First-principles data

formula & symmetry & case & method & remark & V/N [Å^3/atom] & lab value \\
\hline
1T-silicon ditelluride & - & - & DFT-PBEsol & - & 27 & - \\
Li2MgZnH6 & R3 & at 12 GPa & DFT-PBEsol & - & 7 & - \\
monoclinic Al$_{5}$As$_{3}$In$_{2}$N$_{4}$ & #8 & - & MACE-MPA-0 (machine-learned potential) & doubtful: it relaxed to a cell whose proportions differ from the given one's by over 8% & 16 & - \\
cubic antiperovskite GeOSr$_{3}$ & #221 & - & rev-vdW-DF2 & - & 26 & GeOSr3 (Pnma): volume 25.73 Å³/atom (diffraction) \\
SnBi4S7 & P-3m1 & - & DFT (LDA) & - & 24 & - \\
tetragonal ordered Ga$_{0.6}$In$_{0.4}$Bi & #119 & - & HSE12 & - & 34 & - \\
cubic Bi$_{3}$In$_{4}$Sb & #215 & - & DFT-r2SCAN & - & 38 & - \\
tetragonal As$_{3}$Be$_{4}$K & #123 & - & DFT-r2SCAN & - & 17 & - \\
hexagonal RuSi$_{2}$W & #187 & - & BEEF-vdW & - & 15 & - \\
orthorhombic F$_{2}$S$_{2}$SbSc & #31 & - & rVV10 & - & 21 & - \\
ZrMoN & P4/nmm & at 16 GPa & optB88-vdW & - & 13 & - \\
rhombohedral ordered Sn$_{0.6}$Si$_{0.3}$Ge$_{0.1}$ & #160 & at 6 GPa & PBE0 & - & 27 & - \\
cubic H$_{6}$IrK$_{2}$Na & #225 & - & PET-MAD-S 1.6 (machine-learned potential) & - & 13 & - \\
rhombohedral Ba$_{2}$BiNbO$_{6}$ & #148 & +2% biaxial strain in the (0001) plane & r2SCAN+D3(BJ)-ATM & - & 16 & - \\
tetragonal CsLiMnTe$_{2}$ & #119 & -0.8% biaxial strain in the (001) plane & MS-B86bl & not the ground state & 34 & - \\
Co2AlSi2 & P-3m1 & - & DFT-HSE06 & - & 12 & - \\